Simulation summary

Compound; Symmetry; System; measured; Method; Remark; Result
2H-MoTe2; P63/mmc; -; volume = 24.96 Å³/atom (diffraction); r2SCAN+rVV10; -; volume 26 Å³/atom
Y₂Si₂O₇; Fd3̄m, cubic; -; -; derived from DFT (r2SCAN); -; r²SCAN bandgap before the G₀W₀ correction 5.57 eV
Bi₂O₂S(010) surface; Pnnm, orthorhombic; -; -; r²SCAN; may be polar; surface energy γ 1.3 J/m²
Mg₂Cd₃TeS₄; I4̄m2, tetragonal; light: lamp, lifetime: 1, gap: HSE06, bands: semilocal, shift: 0.13; -; a photovoltaic cell's simulation (drift-diffusion from r2SCAN and HSE06, with an input set by hand); with an input set by hand; "power conversion efficiency under lamp illumination 23.2 %; open-circuit photovoltage under lamp light 0.81 V; short-circuit responsivity under the lamp spectrum 400 mA/W; FF under lamp light 72 %"
CeCr₂Si₂C; P4/mmm, tetragonal; spin-restricted; -; r²SCAN; -; "D_calc 6.27 g/cc; atomization energy per atom 5.06 eV/atom; DOS at the Fermi level 0.768 per eV per atom"
Ga₂Se₅(101̄) surface; C2, monoclinic; -; -; r²SCAN; -; surface energy γ 0.1 J/m²
RbScHBP₂O₉; P1̄, triclinic; -; -; HSE; -; calculated bandgap 7.1 eV
GaSiAs; Imm2; -; -; r2SCAN+rVV10; -; net magnetization 0.0 μ_B/atom
LaAgO₂; R3̄m, rhombohedral; -; -; r²SCAN; -; bulk modulus 99 GPa
BaCo₂Ge₂; I4/mmm, tetragonal; -; -; GGA-PBEsol; -; "D_calc 7.07 g/cc; energy relative to competing phases 1 meV atom⁻¹; DOS at the Fermi level 0.34 per eV per atom"
Gd₂MoO₆(221) surface; C2/c, monoclinic; -; -; r²SCAN; -; surface energy γ 0.9 J/m²
MnAl₂Te₄; I4̄2m, tetragonal; -; -; HSE; -; "calculated Eg^dir 2.18 eV; calculated Eg^SOC 1.82 eV"
D03 Fe₃Al; -; -; -; PBEsol+DMFT at 600 K with a fixed double counting; -; "relative DMFT spectral weight of the magnetic ions at the poorer gap edge (taken as 0 for no gap or a gap set by a wide band) 0.00 %; DMFT average long-lived local moment per Fe atom 1.41 μB"
Nb₄CoSi(332) surface; P4/mcc, tetragonal; spin-restricted; -; GGA-PBEsol; -; WF 4.3 eV
Ca₂AlVO₅; Ima2, orthorhombic; -; -; r²SCAN; -; "highest magnetic moment on any atom 1.40 μB; net magnetization 0.00 T; FM stabilisation energy against the most favourable competing order -24 meV per magnetic atom"
MgAl2S4; Pnma; -; -; r²SCAN; -; "shear modulus μ 39 GPa; Young's modulus 98 GPa"